Calculated properties

Cd3Al2Pb3C2 (space group P-6m2), at 3 GPa by r2SCAN → lattice constant a 4.016 Å, lattice constant c 15.79 Å, density 7.810 g/cm³, mean distance to the nearest neighbour 2.411 Å, mean distance from the Pb site to its first shell of neighbours 2.312 Å
ScNbO4 (space group P-4m2, #115), at 4 GPa by PBEsol → lattice constant a 3.464 Å, lattice constant c 5.103 Å, density 5.473 g/cm³, mean distance to the nearest neighbour 2.002 Å, mean distance from the Sc site to its 4 nearest neighbours 2.037 Å
SrFe2ZrO6 (space group P4/mmm, #123), at 12 GPa by PBEsol → lattice constant a 3.638 Å, lattice constant c 7.334 Å, density 6.611 g/cm³, mean distance to the nearest neighbour 1.964 Å, mean distance from the Fe site to its 6 nearest neighbours 1.841 Å
CoVCrC2 (space group Pnnm, #58) by PBE → lattice constant a 6.831 Å, lattice constant b 8.626 Å, lattice constant c 2.960 Å
CrCo3Tl2Se4 (space group P-4m2, #115) by rev-vdW-DF2 (remark: doubtful) → lattice constant a 3.854 Å, lattice constant c 13.62 Å, density 7.825 g/cm³, mean distance to the nearest neighbour 2.548 Å, shortest distance from Se to its first shell of neighbours 2.341 Å, longest distance from Se to its first shell of neighbours 2.391 Å
Ca2SbTaO6 (space group I4/m, #87) by PBE → lattice constant a 5.780 Å, lattice constant c 8.361 Å, density 5.692 g/cm³, mean distance to the nearest neighbour 2.117 Å
ZrTaNbN3 (space group C2, #5) by PBE → lattice constant a 5.463 Å, lattice constant b 9.561 Å, lattice constant c 3.152 Å, density 10.04 g/cm³, mean distance to the nearest neighbour 2.213 Å
NbMoPt2 (space group Pm, #6), (001) biaxial strain, ε = -1% by r2SCAN → lattice constant a 5.583 Å, lattice constant b 4.509 Å, lattice constant c 5.705 Å, density 15.36 g/cm³, mean distance to the nearest neighbour 2.751 Å, shortest distance from Nb to its first shell of neighbours 2.735 Å
rhabdophane-type CePO4 by PBEsol → lattice constant a 7.134 Å, lattice constant c 6.377 Å, density 4.167 g/cm³, mean distance to the nearest neighbour 1.692 Å [experiment: a = 7.06, c = 6.44 Å (hexagonal), density = 4.19 g/cm³ (hexagonal)]
GeSi2N4 (space group Cc, #9) by PBE → lattice constant a 6.578 Å, lattice constant b 9.393 Å, lattice constant c 5.722 Å, density 4.239 g/cm³, mean distance to the nearest neighbour 1.762 Å, β of the conventional cell 125.0 °
In5P2Sb3 (space group R3m) by PBEsol → lattice constant a 4.428 Å, lattice constant c 54.40 Å, density 5.399 g/cm³, mean distance to the nearest neighbour 2.670 Å, shortest distance from In to its first shell of neighbours 2.541 Å, longest distance from In to its first shell of neighbours 2.832 Å
AgCu4NiSn2 (space group Pm, #6), (010) biaxial strain, ε = +1.6% by r2SCAN → lattice constant a 4.908 Å, lattice constant b 4.286 Å, lattice constant c 5.629 Å, density 9.230 g/cm³, mean distance to the nearest neighbour 2.629 Å, shortest distance from Sn to its first shell of neighbours 2.655 Å
HfTi2N3 (space group P-3m1, #164) by PBEsol → lattice constant a 3.060 Å, lattice constant c 7.416 Å, density 8.732 g/cm³, mean distance to the nearest neighbour 2.143 Å, shortest distance from Hf to its first shell of neighbours 2.199 Å, longest distance from Hf to its first shell of neighbours 2.199 Å
Ga2TeSe (space group R3m), at 3 GPa by PBE+D3(BJ) → lattice constant a 3.865 Å, lattice constant c 23.28 Å, density 5.724 g/cm³, mean distance to the nearest neighbour 2.478 Å, shortest distance from Ga to its first shell of neighbours 2.405 Å, longest distance from Ga to its first shell of neighbours 2.605 Å
Pb2Pd3Ge (space group R-3m, #166) by PBE → lattice constant a 5.812 Å, lattice constant c 12.10 Å, density 11.35 g/cm³, mean distance to the nearest neighbour 2.747 Å
SiGe7 (space group Pmm2, #25) by PBE → lattice constant a 4.060 Å, lattice constant b 8.122 Å, lattice constant c 5.705 Å, density 4.736 g/cm³, mean distance to the nearest neighbour 2.466 Å, shortest distance from Ge to its first shell of neighbours 2.440 Å
HfW2CN2 (space group P3m1) by r2SCAN → lattice constant a 3.066 Å, lattice constant c 7.952 Å, density 15.04 g/cm³, mean distance to the nearest neighbour 2.171 Å, shortest distance from Hf to its first shell of neighbours 2.216 Å
MnSe (space group R-3m, #166), (0001) biaxial strain, ε = +2% by PBE → lattice constant a 3.897 Å, lattice constant c 9.142 Å, density 5.549 g/cm³, mean distance to the nearest neighbour 2.717 Å, shortest distance from Mn to its first shell of neighbours 2.717 Å, longest distance from Mn to its first shell of neighbours 2.717 Å [experiment: unstrained MnSe (cubic, Fm-3m): density = 5.35 g/cm³]
WMoN2 (space group Cc, #9), (001) biaxial strain, ε = -2% by r2SCAN → lattice constant a 5.623 Å, lattice constant b 9.838 Å, lattice constant c 5.746 Å, density 12.87 g/cm³, mean distance to the nearest neighbour 2.147 Å, shortest distance from N to its first shell of neighbours 2.135 Å
SnS2 (space group Pa-3) by PBE → lattice constant a 6.391 Å, density 4.652 g/cm³, mean distance to the nearest neighbour 2.614 Å [experiment: SnS2 (berndtite, P-3m1): density = 4.5 g/cm³ (synthetic)]
ZnCdPbO3 (space group P4mm), at 3 GPa by r2SCAN+rVV10 → lattice constant a 4.012 Å, lattice constant c 10.95 Å, density 8.161 g/cm³, mean distance to the nearest neighbour 2.146 Å, shortest distance from O to its first shell of neighbours 2.038 Å, longest distance from O to its first shell of neighbours 2.342 Å
Ta2Mo4CN5 (space group P3m1, #156) by r2SCAN → lattice constant a 2.889 Å, lattice constant c 17.23 Å, density 11.04 g/cm³, mean distance to the nearest neighbour 2.186 Å
BaAlBO3F2 (space group P-62c), -0.5% biaxial strain in the (0001) plane by PBEsol → lattice constant a 4.854 Å, lattice constant c 9.376 Å, density 4.532 g/cm³, mean distance to the nearest neighbour 1.731 Å, shortest distance from O to its first shell of neighbours 1.376 Å, longest distance from O to its first shell of neighbours 1.376 Å [experiment: unstrained BaAlBO3F2 (P-62c): a = 4.888, c = 9.403 Å (single crystal, 296 K, single-crystal X-ray diffraction)]
Sr6CN2Te (space group P4/mmm), at 3 GPa by PBEsol → lattice constant a 4.914 Å, lattice constant c 9.917 Å, density 4.808 g/cm³, mean distance to the nearest neighbour 2.654 Å, shortest distance from Sr to its first shell of neighbours 2.455 Å, longest distance from Sr to its first shell of neighbours 2.504 Å
TaPtSe2Te2 (space group P3m1, #156) by rev-vdW-DF2 → lattice constant a 3.744 Å, lattice constant c 12.29 Å, density 8.781 g/cm³, mean distance to the nearest neighbour 2.641 Å
ZrIr4Zn (space group F-43m, #216), at 4.5 GPa by LDA → lattice constant a 7.209 Å, density 16.41 g/cm³, mean distance to the nearest neighbour 2.688 Å, shortest distance from Zn to its first shell of neighbours 2.988 Å, longest distance from Zn to its first shell of neighbours 3.122 Å, change in volume -1.601 %
AgAlSSe (space group R3m, #160), (0001) biaxial strain, ε = -3% by PBE → lattice constant a 3.963 Å, lattice constant c 20.62 Å, density 4.368 g/cm³, mean distance to the nearest neighbour 2.325 Å, shortest distance from S to its first shell of neighbours 2.147 Å, longest distance from S to its first shell of neighbours 2.147 Å
Ba2F2ClI (space group P4mm, #99), uniaxial [110] strain of +0.5% by PBEsol → lattice constant a 4.416 Å, lattice constant c 8.062 Å, density 5.017 g/cm³, mean distance to the nearest neighbour 2.868 Å, shortest distance from I to its first shell of neighbours 3.530 Å, longest distance from I to its first shell of neighbours 4.524 Å
Rb2AgSbI6 (space group P4/mmm, #123) by PBEsol → lattice constant a 5.888 Å, lattice constant c 12.00 Å, density 4.638 g/cm³, mean distance to the nearest neighbour 3.128 Å
Cd6ZnSeTe6 (space group Cm, #8) by r2SCAN → lattice constant a 19.83 Å, lattice constant b 4.547 Å, lattice constant c 11.16 Å, density 5.646 g/cm³, mean distance to the nearest neighbour 2.737 Å, β of the conventional cell 112.1 °
CoPtNi (space group Imm2, #44), (001) biaxial strain, ε = +1% by PBE → lattice constant a 2.679 Å, lattice constant b 3.667 Å, lattice constant c 7.811 Å, density 13.53 g/cm³, mean distance to the nearest neighbour 2.573 Å, shortest distance from Pt to its first shell of neighbours 2.569 Å
Y2HfGeO7 (space group Cm, #8), uniaxial [010] strain of +1.6% by PBEsol → lattice constant a 6.831 Å, lattice constant b 9.407 Å, lattice constant c 5.247 Å, density 5.443 g/cm³, mean distance to the nearest neighbour 1.908 Å, shortest distance from Ge to its first shell of neighbours 1.747 Å